Calculated properties

Q: What does rigid-ion Morse (force field) give for MgZnO$_{2}$ in P3m1 (uniaxial strain ∥ [0001]: +2.4%)?
A: The average volume per atom is 11.9 Å³ per atom.

Q: What does revPBE+D3(BJ) give for K3Cl2Br in P-6m2?
A: The average volume per atom is 33.3 Å³ per atom.

Q: What does PBEsol give for GeSiN$_{2}$O in P2$_{1}$ ((001) in-plane biaxial strain of -1.2%) (remark: doubtful)?
A: The directional harmonic mean hole mass ⟨1/m$_{h}$*⟩⁻¹ is 1.795 mₑ.

Q: What does MACE-MPA-0 (machine-learned potential) give for hcp V?
A: The lowest zone-centre optic mode frequency (negative when imaginary) is -99.20 cm^-1.

Task: estimate the r²SCAN result for Y$_{3}$InC in Pm$\bar{3}$m ((110) in-plane biaxial strain of -2.4%).
Answer: average volume per atom 22.9 Å³ per atom

Q: What does MACE-MPA-0 (machine-learned potential) give for K$_{2}$CrO$_{4}$ in Cmcm?
A: The bulk modulus is 25 GPa.
In experiments on K2CrO4 (Pnma), the bulk modulus is 26 GPa.

Q: What does PET-MAD-S 1.6 (machine-learned potential) give for Zn$_{2}$AsI in P$\bar{6}$m2 (external pressure of 1 GPa)?
A: The average volume per atom is 22.1 Å³ per atom.

Task: estimate the PBE result for HfZr$_{3}$O$_{8}$ in P$\bar{4}$m2 (uniaxial strain ∥ [001]: -2%).
Answer: a-axis lattice constant 3.624 Å, unit-cell edge length c 10.33 Å, density 7.099 g/cm3, average nearest-neighbor distance 2.084 Å, minimum first-shell distance around O 2.081 Å and longest O–neighbour distance in the first coordination sphere 2.087 Å

Q: What does PET-MAD-S 1.6 (machine-learned potential) give for NaSr$_{2}$SiI in P4mm?
A: The average volume per atom is 42.1 Å³ per atom.

Q: What does PBEsol give for MgSc$_{2}$GeO$_{6}$ in P2$_{1}$/c (remark: without LO-TO splitting)?
A: The highest-frequency Γ mode without LO–TO splitting is 691 cm^-1.

Q: What does HSE06 give for AlNbO4 in P-4m2 (on the lattice of ScNbO4)?
A: The calculated direct band gap is 3.103 eV.

Task: estimate the r²SCAN result for ScGaGeSiO$_{7}$ in P1.
Answer: a-axis lattice constant 4.804 Å, lattice constant b 5.181 Å, unit-cell edge length c 5.306 Å, density 4.389 g/cm3, average nearest-neighbor distance 1.741 Å and minimum first-shell distance around Ga 1.909 Å

Q: What does MACE-MPA-0 (machine-learned potential) give for RhCd$_{2}$ in P4/mmm (remark: without LO-TO splitting)?
A: The highest-frequency Γ mode without LO–TO splitting is 193 cm^-1.

Q: What does PBE give for zinc-blende ScN in F$\bar{4}$3m (external pressure of 4.5 GPa) (remark: without LO-TO splitting)?
A: The highest-frequency Γ mode without LO–TO splitting is 508 cm^-1.
In experiments on ScN (Fm-3m), the highest zone-centre phonon is 340.7 cm⁻¹ (film, spectroscopic ellipsometry).

Task: estimate the revPBE+D3(BJ) result for wurtzite AlSb (uniaxial strain ∥ [0001]: -1.5%).
Answer: energy difference ΔE with respect to the unstrained lattice 2.230 meV atom⁻¹ and uniaxial stress (+ tensile, − compressive) -1.689 GPa

Task: estimate the MACE-MPA-0 (machine-learned potential) result for La$_{8}$N$_{4}$S$_{3}$Se$_{3}$ in Pm.
Answer: lowest zone-centre optic mode frequency (negative when imaginary) 36.16 cm^-1

Q: What does MACE-MPA-0 (machine-learned potential) give for SnGeSi$_{2}$Te$_{8}$ in P3 (remark: without LO-TO splitting)?
A: The highest-frequency Γ mode without LO–TO splitting is 278 cm^-1.

Q: What does PBEsol give for ZrN in P6$_{3}$/mmc (cell parameters taken from NbN)?
A: The average nearest-neighbor distance is 2.194 Å and the mean distance d$_{avg}$ of the 6 nearest atoms from the Zr site is 2.194 Å.

Q: What does HSE06@PBE give for double perovskite Cs$_{2}$NaLuCl$_{6}$?
A: The calculated direct band gap is 6.913 eV.

Task: estimate the PBEsol result for WMoO$_{6}$ in P4mm.
Answer: formation energy per atom -2.12 eV/atom

Task: estimate the PBE+U result for Li6MnV2F18 in P1.
Answer: a-axis lattice constant 4.691 Å, lattice constant b 8.560 Å and unit-cell edge length c 8.623 Å

Q: What does LDA give for MnS$_{2}$ in Pa$\bar{3}$?
A: The formation energy per atom is -0.74 eV/atom.
As measured, MnS2 (hauerite, Pa-3) has a formation enthalpy of -223.8 kJ/mol (298 K).

Q: What does LDA give for IrCo$_{4}$Ni$_{2}$ in Cm ([100]–[010] shear strain: +3.6%)?
A: The mean density of states in a window of roughly ±0.2 eV centred on E$_{F}$ is 1.372 states/eV per atom, the spin polarization ratio near the Fermi energy is -26.38 %, the maximum spin magnetic moment on a single atom is 1.552 Bohr magnetons, the energy difference ΔE with respect to the unstrained lattice is 4.540 meV atom⁻¹ and the shear component of the stress tensor is 3.784 GPa.

Q: What does rev-vdW-DF2 give for 1T-IrTe$_{2}$ ((11$\bar{2}$0) in-plane biaxial strain of +1.5%)?
A: The average volume per atom is 26.2 Å³ per atom.
As measured, unstrained IrTe2 (C2) has a volume of 23.77 Å³/atom (100 K, diffraction).